{"compound": "cubic calcium zinc oxide Ca3ZnO4", "space_group": "Pm-3m, cubic", "method": "HSE06", "computed energy gap [eV]": 2.66}
{"compound": "chalcopyrite GaCuSe2", "space_group": "I-42d, tetragonal", "system": "+1% strain along [110], no Poisson relaxation", "method": "HSEsol", "computed energy gap [eV]": 1.21, "expt.": "unstrained GaCuSe2 (I-42d): band gap 1.64 eV"}
{"compound": "SnGeRhVTe6", "system": "isolated sheet, under an in-plane biaxial strain of +4.8%", "method": "r²SCAN", "computed energy gap [eV]": 0.66}
{"compound": "hexagonal MnWSn intermetallic", "space_group": "P63/mmc, hexagonal", "system": "at the lattice parameters of MnFeSn", "method": "LDA", "computed energy gap [eV]": 0.00}
{"compound": "rhombohedral ordered MgSn0.5Ge0.5O3", "space_group": "R3, rhombohedral", "method": "GW (G0W0@PBEsol)", "computed energy gap [eV]": 4.02}
{"compound": "hexagonal molybdenum zirconium selenide MoZrSe4", "space_group": "P-6m2, hexagonal", "system": "(0001)-plane biaxial strain: -1%", "method": "rev-vdW-DF2", "computed energy gap [eV]": 0.00}
{"compound": "orthorhombic lithium titanium oxide Li4TiO4", "space_group": "Cmcm, orthorhombic", "system": "under +6.75% shear between [001] and [010]", "method": "LDA", "computed energy gap [eV]": 4.56}
{"compound": "ZnCdCu4Si2Se8", "space_group": "Pm", "method": "HSE06", "computed energy gap [eV]": 1.64}
{"compound": "BeSO4", "space_group": "I-4", "system": "-3% uniaxial strain along [110]", "method": "PBE", "computed energy gap [eV]": 7.14}
{"compound": "monoclinic tin cadmium oxide SnCdO2", "space_group": "P21/m, monoclinic", "system": "at the lattice parameters of SnZnO2", "method": "PBE+D3(BJ)", "remark": "doubtful: the gap is so narrow that the bands may be crossed or inverted", "computed energy gap [eV]": 0.10}
{"compound": "hexagonal FeYO3", "space_group": "P63/mmc, hexagonal", "system": "(0001)-plane biaxial strain: +4.5%", "method": "SCAN", "remark": "not the ground state", "computed energy gap [eV]": 0.17, "expt.": "FeYO3 (Pnma): band gap 2.6 eV (n-type)"}
{"compound": "NaLiMn2O4", "space_group": "Pmm2", "method": "PBEsol", "computed energy gap [eV]": 0.28}
{"compound": "orthorhombic zirconium tantalum carbide ZrTaC2", "space_group": "Pmm2, orthorhombic", "system": "(010)-plane biaxial strain: +1%", "method": "PBE", "computed energy gap [eV]": 0.00}
{"compound": "trigonal cadmium manganese telluride CdMn2Te3", "space_group": "P3m1, trigonal", "system": "+1% strain applied along the [0001] axis", "method": "PBE", "computed energy gap [eV]": 0.00}
{"compound": "wurtzite CdTe", "method": "TASK", "computed energy gap [eV]": 1.87, "expt.": "CdTe (hexagonal, P63mc): optical gap 1.41 eV (SILAR-grown polycrystalline film, 272 nm thick, grain size about 22 nm)"}
{"compound": "TaNbO5", "space_group": "P21/m", "system": "+3.6% biaxial strain in the (001) plane, other dimensions held", "method": "PBEsol", "computed energy gap [eV]": 1.56}
{"compound": "Al2PAs", "space_group": "R3m", "system": "+1.2% biaxial strain in the (0001) plane", "method": "PBE0", "computed energy gap [eV]": 2.84}
{"compound": "tetragonal TaO2F", "space_group": "P4/mmm, tetragonal", "method": "GW (G0W0@PBE)", "computed energy gap [eV]": 3.14, "expt.": "TaO2F (Pm-3m): optical gap 4.1 eV (powder, diffuse reflectance)"}
{"compound": "1T-TiTe2", "space_group": "P-3m1, trigonal", "system": "+1.2% strain applied along the [1-100] axis", "method": "PBE+D3(BJ)", "computed energy gap [eV]": 0.00, "expt.": "unstrained TiTe2 (P-3m1): band gap 0 eV (metallic, no gap)"}
{"compound": "tetragonal ordered Ba0.5Sr0.5HfO3", "space_group": "P4/mmm, tetragonal", "system": "at 12 GPa", "method": "WC", "computed energy gap [eV]": 3.78}
{"compound": "hexagonal gallium sulfide GaS", "space_group": "P63mc, hexagonal", "system": "under +1.12% shear between [1-100] and [11-20]", "method": "HSE06@PBE", "computed energy gap [eV]": 2.19, "expt.": "unstrained GaS (phase not stated): band gap 2.5 eV (indirect, bulk)"}
{"compound": "tetragonal HfGe3O8", "space_group": "P-42m, tetragonal", "method": "GW (G0W0@PBE)", "computed energy gap [eV]": 3.28}
{"compound": "orthorhombic cesium yttrium cadmium selenide CsYCdSe3", "space_group": "Cmcm, orthorhombic", "system": "+2% biaxial strain parallel to (010), zero out-of-plane strain", "method": "rSCAN", "computed energy gap [eV]": 2.55, "expt.": "CsYCdSe3 (Cmcm): optical gap 2.54 eV (for light along the 11.1 Å axis, at an unstated temperature, by optical absorption, on a single crystal)"}
{"compound": "3R-MoSe2", "space_group": "R3m", "system": "-0.75% biaxial strain in the (0001) plane", "method": "r2SCAN0", "computed energy gap [eV]": 2.00, "expt.": "MoSe2 (3-layer polytype, R3m): optical gap 1.4 eV (nanostructure, 2 layers, 4 K, photoluminescence)"}